Co2 Mn1 Ta1 (P4/mmm, tetragonal), spins parallel by PBEsol -> average volume per atom 12 Å^3/atom
Pd1 Rh1 V2 (P4/mmm, tetragonal) by r2SCAN -> average volume per atom 14 Å^3/atom
C4H10Cl2N10Zn (C2/c, monoclinic), +1.2% biaxial strain in the (001) plane by rVV10 -> average volume per atom 11 Å^3/atom; vs experiment: unstrained C4H10Cl2N10Zn (C2/c): volume = 11.06 Å³/atom (120 K, diffraction)
CS2 (Cmce) by r2SCAN+D4 -> average volume per atom 26 Å^3/atom
Br4 Cl2 In2 Pd1 (I4/mmm, tetragonal), -0.5% uniaxial strain along [001] by LDA -> average volume per atom 25 Å^3/atom
LaSiO (R-3m) by MACE-MPA-0 (machine-learned potential) -> average volume per atom 20 Å^3/atom
Bi4 O9 Sc2 (C2/m, monoclinic) by MACE-MPA-0 (machine-learned potential) -> average volume per atom 17 Å^3/atom
Br3 Cl3 Ti2 (Amm2, orthorhombic) by BEEF-vdW -> average volume per atom 29 Å^3/atom